The (111) surface plane of K₂CsSb in Fm-3m, #225 was studied in band alignment in G0W0 (on r2SCAN's bands), where its IP (G0W0) equals 2.60 eV and its E_vac − E_CBM (G_0W_0) equals 0.37 eV. Experiment gives K2CsSb (Fm-3m) an ionisation energy of 1.9 eV (film, photoemission threshold). Experiment gives K2CsSb (cubic, Fm-3m) an electron affinity of 1.1 eV (p-type photocathode). D03 Ta3W in Fm-3m was studied in r2SCAN, where its net spin moment equals 0.00 μ_B/atom. PdCuCs₂I₅ in P4/mmm, #123 was studied in r2SCAN, where its net spin moment equals 0.00 μ_B/atom. InLiSe₂ in I4₁/amd, #141 was studied in HSE06, where its calculated smallest valence-to-conduction band separation at the same k-point equals 1.72 eV and its calculated Eg^SOC equals 1.05 eV. Experimentally, InLiSe2 (Pna21) has a band gap of 2.86 eV. LuAG (Al₅Lu₃O₁₂) was studied in r2SCAN, where its shear modulus G equals 116 GPa and its Young's modulus equals 291 GPa. In experiments on it, the shear modulus is 115 GPa (single crystal, from single-crystal elastic constants) and the Young's modulus is 300 GPa (ceramic). The (301) surface plane of Pt₆RhGe in I-42m, #121 was studied in r2SCAN, where its E_surf equals 1.66 J/m². A neutral N vacancy in TaRe4N3 in P-6m2 (N-rich) was studied in r2SCAN, where its energy of formation equals -0.19 eV. The (1-13) surface plane of Ta₄Mg₅O₁₅ in P1, #1 was studied in r2SCAN, where its E_surf equals 1.22 J/m². HfScSb in P6₃/mmc, #194 (spin-restricted) was studied in r2SCAN, where its V/N equals 21.7 Å^3/atom. Within r2SCAN+rVV10, the (041) surface plane of Sn₃PtO₈ in Pmn2₁, #31 (remark: may be polar) is found to have an E_surf of 1.63 J/m². Within r2SCAN, the (11-1) surface plane of Cu₂AgO₄ in P2₁, #4 is found to have a ΔE_F* (r2SCAN) of 0.51 eV. MgLaCsTe₃ in Cmcm, #63 was studied in HSE06, where its calculated smallest valence-to-conduction band separation at the same k-point equals 2.65 eV and its calculated Eg^SOC equals 2.27 eV. The (11-2) surface plane of OsNbTi₄ in C2/m, #12 was studied in r2SCAN, where its E_surf equals 2.22 J/m². The (51-1) surface of Pd8AuZn2 in C2/m was studied in the study of adsorption in HSE06+D4 (starting from r2SCAN's structures), where its ΔE_H* (HSE06+D4) equals -0.82 eV, its ΔE_S* (HSE06+D4) equals -1.63 eV and its hydrogen adsorption energy minus sulfur adsorption energy using HSE06 with the D4 dispersion correction equals 0.80 eV. La₃SbTe₃ in P2₁3, #198 was studied in an optimally tuned hybrid with spin-orbit coupling, where its calculated band gap equals 0.92 eV. Within r2SCAN+rVV10, InCsF₃ in Fm-3m, #225 is found to have a self-trapped hole (STH) binding energy of 1.22 eV and an energy of the self-trapped hole level above the valence band maximum of 2.50 eV.